Calculated properties

calcite calcium carbonate (space group #167) was studied in r2SCAN+D3(BJ)-ATM, where its volume equals 12 Å³/atom. When it is measured, the volume is 12.23 Å³/atom (298 K, diffraction).

orthorhombic GdRh2Cu2Ga8 (space group #69) was studied in PBE+U, where its volume equals 16 Å³/atom.

Within DFT-PBEsol, tetragonal KLiH2Se2 (space group #115) is found to have a volume of 22 Å³/atom.

Within DFT (r2SCAN), tetragonal InAlN2 (space group #123) (remark: without LO-TO splitting) is found to have a top optical phonon of 655 cm-1.

Within DFT-PBE, tetragonal Zr2GeSiO8 (space group #82) ([110] axis strained uniaxially by -2.4%) is found to have a calculated band gap of 4.0 eV.

Within DFT (r2SCAN), SbSe3 (space group P4/mmm) (+3.6% shear strain between [001] and [100]) is found to have a density of states within about 0.2 eV of the Fermi level of 0.559 states/eV per atom, an energy relative to the unstrained cell of 1.207 meV/atom and a shear stress of 0.399 GPa.

Within DFT-PBEsol, orthorhombic Na4TiP2O9 (space group #67) ([001] axis strained uniaxially by -1%) is found to have an energy relative to the unstrained cell of 0.314 meV/atom and a uniaxial stress, positive in tension of -0.790 GPa.

monoclinic MgCu2CoO4 (space group #6) was studied in DFT-PBEsol, where its volume equals 11 Å³/atom.

Within DFT (LDA), cubic CuNb (space group #221) (remark: doubtful) is found to have a density of states within about 0.2 eV of the Fermi level of 0.654 states/eV per atom.

orthorhombic NaCuH2S2 (space group #49) ((010) biaxial strain, ε = -1%) was studied in DFT-PBE, where its volume equals 17 Å³/atom.

Within DFT-PBEsol, SiGe2N4 (space group P21/m) (+3% biaxial strain in the (010) plane) is found to have a mean electron mass of 0.31 m_e.

cubic SbF3 (Swarts reagent) (space group #221) was studied in DFT-PBE, where its energy of formation equals -2.3 eV/atom. Measurements on SbF3 (orthorhombic, Ama2) find a formation enthalpy of -915.5 kJ/mol, or -2.372 eV/atom (298 K).

rhombohedral SmYFe17 (space group #160) was studied in DFT-PBE, where its volume equals 14 Å³/atom.

CoCu3 (space group P-6m2) was studied in MACE-MPA-0 (machine-learned potential), where its shear modulus (Hill average) equals 49.90 GPa, its Young's modulus (Hill average) equals 134.2 GPa, its elastic constant C11 equals 225.7 GPa, its elastic constant C12 equals 138.3 GPa, its elastic constant C13 equals 79.66 GPa and its elastic constant C33 equals 250.0 GPa.

Within SevenNet-0 (machine-learned potential), trigonal ZrNb2C3 (space group #164) is found to have a volume of 12 Å³/atom.

Sb (space group Cmmm) was studied in DFT-PBEsol, where its density of states within about 0.4 eV of the Fermi level equals 0.530 states/eV per atom.

Within DFT-PBEsol, orthorhombic SiGe (space group #51) ((010) biaxial strain, ε = +3%) is found to have a lowest optical phonon at the zone centre (negative if imaginary) of 100.8 cm⁻¹.

cubic disilver oxide (space group #224) ((001) biaxial strain, ε = +1.6%) was studied in DFT (r2SCAN), where its lowest optical phonon at the zone centre (negative if imaginary) equals 42.59 cm⁻¹.

trigonal NiAg2In (space group #156) was studied in DFT (r2SCAN), where its energy of formation equals 0.2 eV/atom.

tetragonal NbRu (space group #123) ([110] axis strained uniaxially by +2.4%) was studied in DFT-PBE, where its calculated band gap equals 0.0 eV.

Within DFT (r2SCAN), trigonal Mg2CdZnO4 (space group #156) (P3m1 configuration, 40% heteroatomic pairs) is found to have a calculated band gap of 1.4 eV.

face-centered cubic elemental lithium was studied in DFT-PBE, where its density of states within about 0.2 eV of the Fermi level equals 0.481 states/eV per atom and its mean Fermi velocity equals 8.344 10⁵ m/s.

HfZrCSe (space group R3m) was studied in DFT (r2SCAN), where its calculated band gap equals 0.0 eV.

orthorhombic TaWSi4 (space group #65) ([001] axis strained uniaxially by -0.75%) was studied in DFT-PBEsol, where its lowest optical phonon at the zone centre (negative if imaginary) equals 142.2 cm⁻¹.

Within DFT (r2SCAN), rhombohedral InAlPSb (space group #160) is found to have a lowest optical phonon at the zone centre (negative if imaginary) of 55.12 cm⁻¹.

Within DFT-PBE, hexagonal Zr9Cr4Si (space group #194) is found to have a largest spin moment on one atom of 0.000 μB.

Within DFT-PBEsol, PdTe2 (space group P-3m1) (at 1 GPa) (remark: doubtful) is found to have a mean Fermi velocity of 6.337 10⁵ m/s and an enthalpy relative to the pyrite structure of -40.45 meV/atom.

Within DFT-PBE, L12 Pt3Ga (space group #221) ([001] axis strained uniaxially by +3%) is found to have a volume of 15 Å³/atom. In experiments on unstrained Pt3Ga (P4/mbm), the volume is 14.76 Å³/atom (diffraction).

α-Ga4GeO8 (under an applied pressure of 12 GPa) was studied in BLYP, where its calculated band gap equals 2.2 eV.

Within SevenNet-0 (machine-learned potential), tetragonal Fe3CoNi2 (space group #123) ((001) biaxial strain, ε = -1%) is found to have a volume of 11 Å³/atom.

orthorhombic In2AlAsSb2 (space group #44) ((100) biaxial strain, ε = +2.4%) was studied in DFT (LDA), where its volume equals 30 Å³/atom.

cubic Mn4N (tetramanganese nitride) (space group #221) ((111) biaxial strain, ε = +2.4%) was studied in DFT (r2SCAN), where its net moment equals 2.3 μB/atom. In the lab, unstrained Mn4N (ε, Pm-3m) shows a saturation moment per atom of 0.23 μB (extrapolated to 0 K).